Simulation summary

AgZnTe2 in Amm2
functional: BEEF-vdW
electronic DOS in a window of about ±0.4 eV centered on the Fermi energy: 0.551 states/eV per atom

YRu4Pb6 in I-42m, at the lattice parameters of YRu4Sn6
functional: PBEsol
electronic DOS in a window of about ±0.4 eV centered on the Fermi energy: 0.622 states/eV per atom

HfPd9Ga2 in P4/mmm
functional: HISS
electronic DOS in a window of about ±0.4 eV centered on the Fermi energy: 0.360 states/eV per atom

ordered PtSe1.2Te0.8 in P-3m1
functional: HSE06
electronic DOS in a window of about ±0.4 eV centered on the Fermi energy: 0.271 states/eV per atom

Ce3Te4 in I-43d
functional: vdW-DF2
electronic DOS in a window of about ±0.4 eV centered on the Fermi energy: 2.153 states/eV per atom
electron spin polarization in an energy window around EF: 83.18 %
maximum atom-resolved spin moment: 1.170 μ_B
expt.: ordered moment 0.66 μB (for Ce, 1.5 K, neutron powder diffraction)

W3MoSe4Te4 in Pm, (001)-plane biaxial strain: +1.5%
functional: r2SCAN+D3(BJ)
electronic DOS in a window of about ±0.4 eV centered on the Fermi energy: 0.257 states/eV per atom
E_strain: 6.085 meV atom⁻¹
direction-averaged in-plane stress σip (positive for tension): 2.680 GPa

BaPtGe in P213
functional: WC
electronic DOS in a window of about ±0.4 eV centered on the Fermi energy: 0.297 states/eV per atom

Sn3Si3C4Ge2 in P3m1, 3 GPa
functional: HSE06
electronic DOS in a window of about ±0.4 eV centered on the Fermi energy: 0.115 states/eV per atom

V6ON5 in I4/mmm, at the lattice parameters of Nb6ON5
functional: optB86b-vdW
electronic DOS in a window of about ±0.4 eV centered on the Fermi energy: 0.922 states/eV per atom
electron spin polarization in an energy window around EF: -2.20 %
maximum atom-resolved spin moment: 0.391 μ_B

Pt5SSe8Te in P3m1, +2.25% biaxial strain in the (0001) plane
functional: r2SCAN+rVV10
electronic DOS in a window of about ±0.4 eV centered on the Fermi energy: 0.263 states/eV per atom

V4MoSi3 in I4/mcm
functional: PBEsol
electronic DOS in a window of about ±0.4 eV centered on the Fermi energy: 0.711 states/eV per atom

InCuO in P21/m
functional: TASK
electronic DOS in a window of about ±0.4 eV centered on the Fermi energy: 0.077 states/eV per atom